| crystal | space group | case | measured | theory | remark | result |
|---|---|---|---|---|---|---|
| Ga4TeSe3 | P3m1 | +2.4% uniaxial strain along [11-20] | - | PBE+D3(BJ) | - | mean strain normal to the load axis -0.552 % |
| Zr2Cu | I4/mcm, No. 140 | - | - | LDA | - | density of states within about 0.2 eV of the Fermi energy 1.270 states/eV per atom |
| RbFeB3O6 | P-1, No. 2 | - | - | r2SCAN | - | magnetization M 0.4 μB per atom |
| Zn4TeSe3 | P-43m | - | - | Stillinger-Weber (force field) | - | softest optical mode frequency at q = 0 (negative if unstable) 106.5 cm-1 |
| zinc-blende gallium arsenide | - | - | volume 22.59 Å³/atom (diffraction) | LDA | - | volume 22 Å3/atom |
| NbRuCuAl | Pmmm, No. 47 | (001) plane strained biaxially by +1.6% | - | PBEsol | doubtful | mean in-plane stress (negative in compression) 6.355 GPa |
| CuI | P4/nmm | - | CuI (γ, F-43m): band gap 3.1 eV (direct) | HSE06 | - | computed bandgap energy 2.2 eV |
| zirconium tetrachloride (ZrCl4) | P2/c, No. 13 | external pressure of 2 GPa | - | LDA | - | m_e* 1.40 m_e |
| rock-salt hafnium nitride | - | - | volume 11.53 Å³/atom (diffraction) | SCAN | - | volume 11 Å3/atom |
| Sr2ZrSnO6 | P4/mmm, No. 123 | - | - | PBEsol | - | ΔH_f -2.8 eV per atom |
| Fe2Co2Pd | I4mm, No. 107 | (100) plane strained biaxially by +1.5% | - | LDA | - | volume 12 Å3/atom |
| KPtCoF5 | Imma, No. 74 | - | - | PBE+U | - | unit-cell parameter a 6.289 angstrom; cell length b 7.465 angstrom; cell length c 10.76 angstrom |
| Na12Au2CuAgO8 | Amm2, No. 38 | (001) plane strained biaxially by -1% | - | PBE | - | strain energy per atom 1.025 meV per atom; mean in-plane stress (negative in compression) -0.917 GPa |
| BaSnHfTiO6 | F-43m, No. 216 | - | - | PBE | doubtful | m_e* 0.74 m_e |
| In2GeSiO7 | Cm | - | - | MACE-MPA-0 (machine-learned potential) | - | Hill shear modulus 51.87 GPa; isotropic Young's modulus in the Voigt–Reuss–Hill (VRH) scheme 137.2 GPa; Voigt-Reuss-Hill Poisson ratio ν_VRH 0.323; speed of sound (longitudinal, polycrystalline) 6.202 km s⁻¹; polycrystalline shear wave velocity 3.172 km s⁻¹; Debye temperature (elastic) 450.5 K |
| Ag2CuSn | P21/m | -2.25% biaxial strain in the (010) plane | - | SCAN | - | density of states within about 0.2 eV of the Fermi energy 0.245 states/eV per atom |